Calculated properties

GGA-PBEsol predicts that ZnCuMo2O8 in P-1 has a cell volume per atom of 11 Å³ per atom.
HSE06 hybrid DFT predicts that C5FeSe5 in C2/c (+2% (100) biaxial strain) has a conduction-band effective mass of 2.46 mₑ.
OFR2 predicts that Nb2WCo4Ag in Pmmm (+1.5% uniaxial strain along [100]) has a density of states within about 0.2 eV of the Fermi energy of 0.894 states/eV per atom.
r2SCAN meta-GGA predicts that Sc4O in Cmce has a cell volume per atom of 20 Å³ per atom.
DFT-LDA gives delafossite CuInO2 (-1% [1-100] uniaxial strain) a frequency of the lowest Γ-point optical mode (negative values denote imaginary frequencies) of 118.8 cm^-1.
r2SCAN meta-GGA predicts that LuNiAl2 in Cmcm has a density of states within about 0.2 eV of the Fermi energy of 0.385 states/eV per atom.
r2SCAN meta-GGA predicts that MgAg5Al4 in P4/mmm (remark: doubtful: it relaxed to a cell whose proportions differ from the given one's by over 8%) has a frequency of the lowest Γ-point optical mode (negative values denote imaginary frequencies) of 50.40 cm^-1.
EAM (force field) predicts that Ti2CuAl2 in I4mm (-2% biaxial strain in the (001) plane) (remark: doubtful: it relaxed to a cell whose proportions differ from the given one's by over 8%) has a cell volume per atom of 16 Å³ per atom.
GGA-PBEsol gives Ag2CuNTe4 in P-421m a formation enthalpy of 0.3 eV per atom.
HSE06 hybrid DFT predicts that ordered Hf0.5Zr0.5GeO4 in P-42m (remark: doubtful: it includes the strain energy of another functional's geometry) has a formation enthalpy of -2.4 eV per atom.
In experiments on unstrained Ba4Ta2O9 (P63/m), the volume is 17.83 Å³/atom (diffraction). GGA-PBEsol gives gamma-Ba4Ta2O9 in P6_3/m (-1.2% [1-100] uniaxial strain) a cell volume per atom of 17 Å³ per atom.
r2SCAN meta-GGA gives TiVB2 in Pmc21 an a-axis length of 2.993 angstrom, a unit cell dimension b of 4.455 angstrom, a c of 5.877 angstrom, a density ρ of 5.105 g/cm³, a mean NN distance of 2.031 angstrom and a min. B–1NN distance of 1.785 angstrom.
r2SCAN+rVV10 predicts that ordered Hf0.5Zr0.5Fe2 in F-43m (-1% [001] uniaxial strain) has a magnetization M of 1.2 Bohr magnetons per atom.
r2SCAN meta-GGA gives Ru6CoNi3 in P4mm a density of states within about 0.2 eV of the Fermi energy of 1.192 states/eV per atom, a DOS spin polarization near EF of -8.42 % and a largest local magnetic moment (spin contribution) of 1.460 μ_B.
HSE06 hybrid DFT gives PtSnSe3 in C2/m (+3.6% shear deformation between [100] and [010]) a calculated minimum direct energy gap of 1.595 eV.
optB88-vdW gives ordered Zr0.5Ti0.5S2 in P2/m (+3% (100) biaxial strain) a strain energy of 18.67 meV/atom and a mean in-plane normal stress in the tension-positive convention of 4.438 GPa.
HSE06 hybrid DFT predicts that In3GaAl2As6 in Cm (+2.4% biaxial strain in the (001) plane) has an a-axis length of 14.13 angstrom, a unit cell dimension b of 4.255 angstrom, a c of 11.57 angstrom, a density ρ of 4.854 g/cm³, a mean NN distance of 2.522 angstrom and a min. Ga–1NN distance of 2.483 angstrom.
SOGGA gives D022 Pd3In a bulk modulus B of 181 GPa.
SevenNet-l3i5 (machine-learned potential) predicts that GeSc2Se2Te2 in R-3m has a Hill shear modulus of 6.96 GPa, an isotropic Young's modulus in the Voigt–Reuss–Hill (VRH) scheme of 17.83 GPa, a second-order elastic constant C11 of 44.45 GPa, a second-order elastic constant C12 of 18.93 GPa, a second-order elastic constant C13 of 3.99 GPa and a second-order elastic constant C33 of 11.43 GPa.
DFT-LDA predicts that Ag7Cu in R-3m has a calculated Eg of 0.0 eV.
PET-OMat-S (machine-learned potential) predicts that Fe5AlSi4 in P4/mmm has a second-order elastic constant C44 of 115.7 GPa, a VRH Poisson's ratio of 0.262, a polycrystalline longitudinal sound velocity of 7.760 km/s, a polycrystalline shear wave velocity of 4.407 km/s and an elastic Debye temperature θD of 662.2 K.
r2SCAN meta-GGA predicts that Li2HgSnS2Te2 in C2 has a cell volume per atom of 28 Å³ per atom.
DSH predicts that ordered PbMg0.5Zn0.5S2 in Pm (keeping the Pb2MgZnSe4 lattice) (remark: doubtful: a control may not isolate what it is meant to, or may not be quite as described) has a calculated Eg of 3.5 eV.
HISS predicts that Ti5Al2C3 in R-3m (+2% [11-20] uniaxial strain) has a cell volume per atom of 13 Å³ per atom.